Computed values

We ran DFT-r2SCAN on Sr3MgC8 (Cm) and found that its mean electron mass is 0.61 m_e.

When scheelite strontium tungsten oxide (1 0 1) (I4<sub>1</sub>/a) (slab thickness = 9.8 Å) is calculated with r²SCAN+SOC (remark: doubtful: it includes the strain energy of another functional's geometry), the surface energy is 0.7 J/m2.

We ran DFT-r2SCAN on the (100) surface of Cu5Zn2Al (I4/mmm) (7.4 Å film) (remark: doubtful) and found that its density of states within about 0.2 eV of the Fermi level is 0.364 states/eV per atom.

When LaYS<sub>2</sub> (11-20) (R-3m) (slab thickness = 7.9 Å) is calculated with r²SCAN+SOC (remark: doubtful: it includes the strain energy of another functional's geometry), the surface energy is 1.1 J/m2.

We ran DFT-PBEsol on Ge<sub>As</sub> (site 2 of 2) in ordered AlAs<sub>0.8</sub>Sb<sub>0.2</sub> (Cm) (1 out of 12) (remark: doubtful) and found that its substitution energy is 1.6 eV.

When CaCdV<sub>2</sub>O<sub>7</sub> (C2) is calculated with DFT-PBEsol, the transverse speed of sound in a polycrystal is 2.704 km/s and the elastic Debye temperature is 373.3 K.

We ran DFT-HSE06 on MgYAl (10-10) (P-62m) (slab thickness = 6.3 Å) (remark: doubtful: it includes the strain energy of another functional's geometry) and found that its surface energy is 1.4 J/m2.

When the (100) surface of La2Ni2Zn (Immm) (4.3 Å film) is calculated with HSE12s+SOC (remark: doubtful: it includes the strain energy of another functional's geometry), the surface energy is 0.9 J/m2.

When Rb<sub>2</sub>AgNbS<sub>4</sub> (0 1 0) (Fddd) (slab thickness = 16.9 Å) is calculated with HISS+SOC, the theoretical band gap is 2.9 eV.

We ran DFT-r2SCAN on neutral V<sub>Sc</sub> (15-fold site) in Sc<sub>2</sub>Ru<sub>12</sub>P<sub>7</sub> (P-6) (42 atoms per supercell, pure elements as reference) and found that its defect formation energy is 4.9 eV.

When TiW<sub>5</sub>PtAl (Pmm2) is calculated with DFT-PBEsol, the bulk modulus is 267 GPa.

We ran DFT-r2SCAN on Cr<sub>4</sub>Ga (1 0 1) (I4/m) (slab thickness = 7.9 Å) and found that its mean distance to the nearest neighbour is 2.304 Å, its distance between the film's outermost nuclei is 6.921 Å and its shortest distance between two atoms is 2.189 Å.

When Bi substituting for Mg in Rb3MgH5 (I4/mcm) (1 in 4) is calculated with DFT-PBEsol, the net spin moment of the cell is 1 μB and the largest spin moment on one atom is 0.234 μB.

When Cu<sub>4</sub>Zn<sub>2</sub>SnPbS<sub>8</sub> (Pm) is calculated with PET-OMAD-S (machine-learned potential), the transverse speed of sound in a polycrystal is 2.279 km/s and the elastic Debye temperature is 281.6 K.

When LaCu<sub>4</sub>P<sub>3</sub> (P4/mmm) is calculated with DFT-r2SCAN, the lattice constant a is 3.877 Å and the lattice constant c is 8.399 Å.

We ran MS-PBEl on Zr<sub>4</sub>IrGa (I422) and found that its density of states within about 0.4 eV of the Fermi level is 1.075 states/eV per atom.

When Hf<sub>Nb</sub> in lanthanum orthoniobate (I4<sub>1</sub>/a) (1 out of 8) is calculated with HISS, the theoretical widest gap near the Fermi level is 6.057 eV, the theoretical gap between filled and empty levels is 0.000 eV, the net spin moment of the cell is 1 μB and the largest spin moment on one atom is 0.165 μB. Experiment gives undoped LaNbO4 (monoclinic fergusonite, C2/c) a band gap of 4.35 eV (powder, UV-vis diffuse reflectance).

We ran DFT-HSE06 on ZnMoO4 (P2/c) and found that its lattice constant a is 4.700 Å, its lattice constant b is 5.781 Å, its lattice constant c is 4.854 Å, its density is 5.674 g/cm³, its mean distance to the nearest neighbour is 1.837 Å and its β of the conventional cell is 90.53 °. In the lab, it shows a = 4.698, b = 5.738, c = 4.896 Å (single crystal, 293 K, single-crystal X-ray diffraction, on the paper's own axes). In the lab, ZnMoO4 (P-1) shows a density of 4.34 g/cm³.

We ran r²SCAN+SOC on MgLaPd<sub>2</sub>Ge<sub>2</sub> (10-10) (P-3m1) (slab thickness = 15.0 Å) and found that its surface energy is 1.4 J/m2.

We ran DFT-PBEsol on the Fr2ThI6 (10-10) surface (P-3m1) (film thickness 21.8 Å) and found that its ionization energy is 5.5 eV.

We ran DFT-r2SCAN on Rb<sub>2</sub>ZrCl<sub>2</sub>I<sub>4</sub> (0 0 1) (C2/m) (slab thickness = 6.4 Å) and found that its ionization energy is 6.2 eV.

When Hf<sub>2</sub>Ta<sub>3</sub>Sb<sub>4</sub> (Cm) is calculated with MS1 (remark: doubtful: it includes the strain energy of another functional's geometry), the energy of mixing from Hf5Sb4 and Ta5Sb4 in the I4/m structure is 38.38 meV/atom.

We ran HISS on N substituting for C (site 6 of 6) in GeSi3C3Sn (P1) (1 in 12) and found that its density of states within about 0.4 eV of the Fermi level is 0.089 states/eV per atom.

We ran MACE-MPA-0 (machine-learned potential) on Ba<sub>2</sub>SrSnO (P4/mmm) and found that its elastic Debye temperature is 237.7 K.

When Nb<sub>8</sub>V<sub>2</sub>Mo (1 0 0) (C2/m) (slab thickness = 7.5 Å) is calculated with HSEsol, the work function is 4.1 eV.

When neutral V<sub>Bi</sub> in Ti<sub>3</sub>Bi (Pm-3n) (titanium-rich, 32 atoms/cell) is calculated with DFT-PBEsol, the defect formation energy is 3.2 eV.

When a sheet of Hf3Ti2S5Se5 (Cm) (1 layer) is calculated with r²SCAN+D3(BJ), the energy of formation is -1.5 eV/atom.

We ran DFT-PBEsol on neutral V<sub>Ga</sub> (site 2 of 2) in InGa<sub>4</sub>AlSb<sub>6</sub> (Cm) (cell size N<sub>atoms</sub> = 36) and found that its theoretical gap between filled and empty levels is 0.000 eV.

When Br<sub>Cl</sub> (site 2 of 2) in Fr<sub>2</sub>TaOCl<sub>5</sub> (I4mm) (1 out of 20) is calculated with DFT-HSE06, the lattice constant a is 7.322 Å, the lattice constant c is 11.26 Å, the mean distance from the doped site to its nearest neighbour is 2.582 Å and the change in volume per atom is 0.490 %.

When Br<sub>S</sub> (site 2 of 3) in WMoS<sub>3</sub>Se (P-3m1) (1 out of 18) is calculated with HSE06+D3(BJ) (remark: doubtful), the net spin moment of the cell is 0.500 μB and the largest spin moment on one atom is 0.083 μB.

We ran HISS on FeIr<sub>2</sub>Ni<sub>8</sub> (1 1 0) (C2/m) (slab thickness = 10.3 Å) (remark: doubtful) and found that its work function is 4.4 eV.

We ran DFT-r2SCAN on the (110) surface of Mg2Nb2O7 (C2/m) (10.4 Å film) and found that its ionization energy is 7.5 eV.